With PET-OMat-S (machine-learned potential), we obtain for Li2MgNi3H9 (P-3m1) (+1.5% isotropic strain within the (0001) plane) a volume of 7.1 Å³ per atom.
With DFT (PBEsol), we obtain for Ba2PVN4 (P4mm) a volume of 14.7 Å³ per atom.
With HSE06 hybrid DFT, we obtain for Sc5AsTe4 (Immm) a volume of 24.1 Å³ per atom.
Calculations on rutile MgF2 (P42/mnm) with DFT-LDA yield a volume of 10.7 Å³ per atom. Experimentally, it has a volume of 10.88 Å³/atom (diffraction).
Calculations on V3Co4Si (Pmmm) with MACE-MPA-0 (machine-learned potential) (remark: doubtful: it relaxed to a cell whose proportions differ from the given one's by over 8%) yield a volume of 11.6 Å³ per atom.
Calculations on H-type La2Si2O7 (uniaxial [010] strain of -0.8%) with r2SCAN meta-GGA yield a volume of 13.2 Å³ per atom. In experiments on unstrained La2Si2O7 (P-1), the volume is 13.17 Å³/atom (diffraction).
Calculations on AlB2P3 (P63mc) with r2SCAN meta-GGA yield a volume of 14.4 Å³ per atom.
Calculations on Y3O4At (P4/mmm) with r2SCAN meta-GGA yield a volume of 18.4 Å³ per atom.
Calculations on ZnO (P3m1) with SevenNet-0 (machine-learned potential) yield a volume of 12.4 Å³ per atom. Experimentally, ZnO (P63mc) has a volume of 11.90 Å³/atom (298 K, diffraction).
With DFT-LDA, we obtain for Ba6Bi3Se2 (I4/mmm) a volume of 43.2 Å³ per atom.
With r2SCAN meta-GGA, we obtain for GdY3Ga4O12 (Pm) a volume of 11.0 Å³ per atom.
Calculations on ZrTe2 (P63mc) with r2SCAN+D3(BJ) yield a volume of 31.5 Å³ per atom.